Calculated properties

Ca8Rh in Fm-3m | DFT-LDA | longitudinal speed of sound in a polycrystal 4.158 km/s | transverse speed of sound in a polycrystal 2.192 km/s | elastic Debye temperature 223.8 K
Ni7Cd in Fm-3m, using the Ni7Zn cell parameters | r²SCAN (remark: doubtful) | longitudinal speed of sound in a polycrystal 6.332 km/s | transverse speed of sound in a polycrystal 3.215 km/s | elastic Debye temperature 486.0 K
K2ZrTaO6 in Fm-3m | MACE-MPA-0 (machine-learned potential) | longitudinal speed of sound in a polycrystal 6.745 km/s | transverse speed of sound in a polycrystal 3.757 km/s | elastic Debye temperature 514.8 K
Fe3Co3Ni2 in Immm | GGA-PBEsol | longitudinal speed of sound in a polycrystal 6.082 km/s | transverse speed of sound in a polycrystal 2.968 km/s | elastic Debye temperature 448.6 K
MnFe3PdPt5 in Pmm2, using the MnFe3PdNi5 cell parameters | r²SCAN (remark: doubtful: it relaxed to a cell whose proportions differ from the given one's by over 8%) | longitudinal speed of sound in a polycrystal 6.082 km/s | transverse speed of sound in a polycrystal 2.812 km/s | elastic Debye temperature 413.7 K
ordered Hf0.5Zr0.5Ni2 in F-43m | SevenNet-l3i5 (machine-learned potential) | longitudinal speed of sound in a polycrystal 4.963 km/s | transverse speed of sound in a polycrystal 2.277 km/s | elastic Debye temperature 317.5 K
TaVCo6 in Pmm2 | GGA-PBEsol | longitudinal speed of sound in a polycrystal 5.854 km/s | transverse speed of sound in a polycrystal 3.278 km/s | elastic Debye temperature 486.4 K
Al | WC | longitudinal speed of sound in a polycrystal 6.632 km/s | transverse speed of sound in a polycrystal 3.309 km/s | elastic Debye temperature 435.3 K; vs experimental value: longitudinal speed of sound = 6400 m/s (298 K), transverse speed of sound = 3040 m/s (298 K, rolled), Debye temperature = 375 K
ZrPdGe in P-6m2 | GGA-PBEsol | longitudinal speed of sound in a polycrystal 5.327 km/s | transverse speed of sound in a polycrystal 2.825 km/s | elastic Debye temperature 366.9 K
Pt | EAM (force field) | longitudinal speed of sound in a polycrystal 4.111 km/s | transverse speed of sound in a polycrystal 1.700 km/s | elastic Debye temperature 231.8 K; vs experimental value: longitudinal speed of sound = 4080 m/s (fcc, 293 K), transverse speed of sound = 1.67 km/s (298 K), Debye temperature = 240 K (fcc)
Cs2NaFeBr6 in Fm-3m | PET-OMat-S (machine-learned potential) (remark: not the ground state) | longitudinal speed of sound in a polycrystal 2.670 km/s | transverse speed of sound in a polycrystal 1.390 km/s | elastic Debye temperature 142.5 K
Pd3Sb in Pm-3m | PET-OMat-S (machine-learned potential) | longitudinal speed of sound in a polycrystal 4.134 km/s | transverse speed of sound in a polycrystal 1.759 km/s | elastic Debye temperature 231.8 K